Computed values

Task: estimate the PBEsol result for BaPdO3 (P63mc).
Answer: calculated Eg^dir 1.723 eV

Task: estimate the DD-RSH-CAM result for ε-indium monoselenide (+3.38% shear strain between [1-100] and [0001]).
Answer: calculated Eg^dir 1.492 eV
In experiments on unstrained InSe (P-6m2), the band gap is 1.31 eV (4 K, near-band-edge photoluminescence peak).

Task: estimate the LAK result for ordered K₀.₅Rb₀.₅AgO₂ (Amm2).
Answer: calculated Eg^dir 1.789 eV

Q: What does HSE06 give for lithium oxide (Fm3̄m)?
A: The calculated Eg^dir is 7.114 eV.

Task: estimate the HISS+SOC result for Ba2Zn3CdO6 (C2).
Answer: calculated Eg^dir 3.560 eV

Q: What does SCAN give for ordered Mg₀.₅Zn₀.₅Te (I4̄2d)?
A: The calculated Eg^dir is 2.246 eV.

Task: estimate the SCAN result for RbIBr2 (R-3m) (on the lattice of CsIBr2).
Answer: calculated Eg^dir 2.320 eV

Q: What does PBEsol give for SnHgS₂ (P3m1) (+1.5% uniaxial strain along [11-20]) (remark: doubtful: it relaxed to a cell whose proportions differ from the given one's by over 8%)?
A: The calculated Eg^dir is 0.968 eV.

Q: What does HISS give for silica (I4̄2d) (+1% uniaxial strain along [110])?
A: The calculated Eg^dir is 8.487 eV.
Experiment gives unstrained SiO2 (P42/mnm) an optical gap of 8.75 eV (single crystal, 290 K, optical absorption threshold).

Task: estimate the r2SCAN result for LaBN2 (R-3m).
Answer: calculated Eg^dir 3.567 eV

Task: estimate the HSE06 result for magnesium pyrovanadate (C2/m) (on the lattice of Cd2V2O7).
Answer: calculated Eg^dir 4.401 eV

Task: estimate the PBEsol+D3 result for wurtzite beryllium sulfide.
Answer: calculated Eg^dir 5.302 eV

Q: What does DD-RSH-CAM give for ordered Cd₀.₄Zn₀.₆O (Cm) (-1.2% uniaxial strain along [100])?
A: The calculated Eg^dir is 2.433 eV.
When Cd0.4Zn0.6O (alloy, wurtzite, P63mc) is measured, the optical gap is 2.95 eV (direct, electrodeposited polycrystalline film, optical transmission).

Task: estimate the SOGGA11-X result for ordered Cd₀.₇₅Hg₀.₂₅S₀.₂₅Te₀.₇₅ (P3m1).
Answer: calculated Eg^dir 2.103 eV

Task: estimate the HSE12s result for rhombohedral lanthanum gallate (+2.4% biaxial strain in the (0001) plane).
Answer: calculated Eg^dir 5.369 eV
As measured, unstrained LaGaO3 (orthorhombic perovskite, Pnma) has a band gap of 4.4 eV.

Task: estimate the HSE06 result for Zn3S2Se (P63mc).
Answer: calculated Eg^dir 2.772 eV

Task: estimate the r2SCAN result for ordered Mg₀.₂₅Cd₀.₅Hg₀.₂₅Se₀.₂₅Te₀.₇₅ (Cm).
Answer: calculated Eg^dir 0.847 eV

Q: What does PBEsol0 give for lead telluride (P6₃/mmc) (+1.6% uniaxial strain along [11-20])?
A: The calculated Eg^dir is 0.865 eV, the strain energy is 1.050 meV per atom and the uniaxial stress (tension positive) is 0.617 GPa.
In experiments on unstrained PbTe (rocksalt, Fm-3m), the smallest direct gap is 0.32 eV (300 K).

Task: estimate the LDA result for iodine trichloride (P1̄) (at 6 GPa).
Answer: calculated Eg^dir 1.312 eV

Q: What does r2SCAN give for wolframite-type magnesium tungstate (P2/c) (-2% biaxial strain in the (001) plane)?
A: The calculated Eg^dir is 3.923 eV.
Experiment gives unstrained MgWO4 (P2/c) a band gap of 4.95 eV (77 K, excitation threshold of thermally stimulated luminescence).

Q: What does HSE06 give for ordered Mg₀.₅Zn₀.₅O (I4₁/amd)?
A: The calculated Eg^dir is 4.840 eV.
In experiments on Mg0.5Zn0.5O (alloy, P63mc), the band gap is 4.5 eV (film).

Q: What does rev-vdW-DF2 give for rock-salt sodium bromide?
A: The calculated Eg^dir is 4.039 eV.
Measurements on NaBr (Fm-3m) find a band gap of 7.1 eV.

Q: What does r2SCAN give for CsRb2AsF6 (R3) (on the lattice of CsRb2SbF6)?
A: The calculated Eg^dir is 5.420 eV.

Task: estimate the WC result for AlInWO6 (P312) (+2% biaxial strain in the (10-10) plane, other dimensions held).
Answer: calculated Eg^dir 2.364 eV

Task: estimate the r2SCAN result for BaClBr (Pnma).
Answer: calculated Eg^dir 5.456 eV

Task: estimate the MS2 result for PbSnTeSe (P2₁/m) (+2.4% shear strain between [100] and [010]).
Answer: calculated Eg^dir 0.233 eV

Q: What does DD-r2SCANH give for Na2ThP2 (P-3m1)?
A: The calculated Eg^dir is 2.564 eV.

Task: estimate the HSE06 result for Y3Sc2GaN6 (C2/m).
Answer: calculated Eg^dir 1.504 eV

Q: What does HSE06 give for PtTeF₂ (P2₁/m)?
A: The calculated Eg^dir is 2.241 eV.

Task: estimate the HSE06 result for AgCu₂AsTe₄ (I4̄2m) (+1.6% biaxial strain in the (001) plane, other dimensions held) (remark: doubtful).
Answer: calculated Eg^dir 0.249 eV

Q: What does evGW0@r2SCAN give for PbGe₂Br₆ (C2/m)?
A: The calculated Eg^dir is 3.577 eV.

Task: estimate the evGW0@PBEsol result for BeCd₃Te₄ (I4̄2m).
Answer: calculated Eg^dir 1.976 eV